Computed values

According to PET-OMAD-S (machine-learned potential), InAlSb2 in R3m, No. 160 (-1% biaxial strain in the (0001) plane) (remark: without LO-TO splitting) has a highest zone-center phonon frequency of 306 cm⁻¹.
At the HSE level, HfTiN in P4/nmm, No. 129 (remark: without LO-TO splitting) shows a highest zone-center phonon frequency of 527 cm⁻¹.
According to MACE-MPA-0 (machine-learned potential), TaFeAgO6 in P312, No. 149 (remark: without LO-TO splitting) has a highest zone-center phonon frequency of 646 cm⁻¹.
At the GGA-PBEsol level, Rb2ScSbS4 in P2/m, No. 10 (remark: without LO-TO splitting) shows a highest zone-center phonon frequency of 286 cm⁻¹.
When InN (F-43m) is measured, the highest zone-centre phonon is 457 cm⁻¹ (film, Raman scattering). According to GFN1-xTB (tight binding), wurtzite InN (+2.25% biaxial strain in the (0001) plane) (remark: without LO-TO splitting) has a highest zone-center phonon frequency of 417 cm⁻¹.
According to GGA-PBEsol, Fr3HI2 in P-3m1 (remark: without LO-TO splitting) has a highest zone-center phonon frequency of 485 cm⁻¹.
According to GGA-PBEsol, La4AsTe7 in P-4m2 (remark: without LO-TO splitting) has a highest zone-center phonon frequency of 163 cm⁻¹.
According to GGA-PBEsol, Zr6RuIn2 in P-62m, No. 189 (remark: without LO-TO splitting) has a highest zone-center phonon frequency of 202 cm⁻¹.
At the PET-OMat-S (machine-learned potential) level, NbMn4Co in F-43m, No. 216 (remark: without LO-TO splitting) shows a highest zone-center phonon frequency of 320 cm⁻¹.
According to GFN1-xTB (tight binding), MoPd7 in I4/mmm, No. 139 (remark: without LO-TO splitting) has a highest zone-center phonon frequency of 182 cm⁻¹.
According to GGA-PBEsol, Y2CrAlO6 in P4/mmm, No. 123 (remark: not the ground state; without LO-TO splitting) has a highest zone-center phonon frequency of 844 cm⁻¹.
At the MACE-MPA-0 (machine-learned potential) level, Pb4Sn4SeTe7 in R3m, No. 160 (remark: without LO-TO splitting) shows a highest zone-center phonon frequency of 147 cm⁻¹.
According to GGA-PBEsol, YAgSe2 in C2/m, No. 12 (remark: without LO-TO splitting) has a highest zone-center phonon frequency of 202 cm⁻¹.
According to GGA-PBEsol, LiAg2 in Fd-3m, No. 227 (remark: without LO-TO splitting) has a highest zone-center phonon frequency of 261 cm⁻¹.
At the MACE-MPA-0 (machine-learned potential) level, Ba2CaRuSe6 in I4/m, No. 87 (remark: without LO-TO splitting) shows a highest zone-center phonon frequency of 203 cm⁻¹.
According to HSE12s, TaZnAl2 in P4/mmm, No. 123 (remark: without LO-TO splitting) has a highest zone-center phonon frequency of 336 cm⁻¹.